First-principles data

Crystal & Space group & Case & Functional & Remark & Conduction band minimum below the vacuum level [eV] & experiment \\
\hline
rutile TiO$_2$ & - & (001) surface plane, 5.9 Å film & HSEsol & - & 3.8 & TiO2 (rutile, P42/mnm): electron affinity = 4 eV (single crystal, derived from Au barrier height, assuming effective mass 9 m0, Au Schottky barrier) \\
Pb$_3$S$_2$Se & No. 71 & (010) surface plane, 9.0 Å film & DFT (PBEsol) & - & 3.7 & - \\
ordered InBr$_{0.5}$I$_{0.5}$ & No. 38 & (110) surface plane, 9.8 Å film & DFT (PBE) & - & 3.4 & - \\
InGaSSe & No. 160 & 2D slab, 1 layer & PBE+D3(BJ) & doubtful & 4.0 & - \\
Bi$_2$O$_2$BrCl & No. 74 & 2D slab, 1 layer & r²SCAN+D3(BJ) & - & 4.6 & - \\
ordered Mg$_{0.5}$Zn$_{0.5}$O & No. 141 & (001) surface plane, 4.3 Å film & DFT (PBEsol) & - & 3.4 & - \\
BaS & No. 194 & (11$\bar{2}$0) surface plane, 8.7 Å film & DFT (PBEsol) & - & 2.1 & BaS (cubic, Fm-3m): electron affinity = 0.84 eV (800 K) \\
InGaAlN$_3$ & No. 4 & (100) surface plane, 9.8 Å film & revPBE+D3(BJ) & - & 3.7 & - \\
Li$_2$ReCl$_6$ & No. 148 & 2D slab, 1 layer & PBE+D3(BJ) & - & 5.3 & - \\
alpha-GeS & - & 2D slab, 2 layers & DFT-LDA & - & 3.7 & GeS (Pnma): electron affinity = 4.11 eV (photoemission ionisation energy minus band gap) \\
CdSiNSb & No. 156 & (11$\bar{2}$0) surface plane, 7.8 Å film & DFT-LDA & - & 4.0 & - \\
alpha-PbO & No. 129 & 2D slab, 2 layers & DFT-LDA & - & 2.9 & - \\
TiGeO$_4$ & No. 65 & (010) surface plane, 9.6 Å film & WC & - & 6.7 & - \\
YGaO$_3$ & No. 12 & (001) surface plane, 12.0 Å film & DFT (PBEsol) & - & 4.7 & - \\
Sr$_3$CrN$_3$ & No. 176 & (0001) surface plane, 10.5 Å film & DFT (PBE) & doubtful & 2.2 & - \\
ordered Sn$_{0.5}$Ge$_{0.5}$O$_2$ & No. 65 & (100) surface plane, 9.7 Å film & DFT (PBEsol) & - & 7.1 & - \\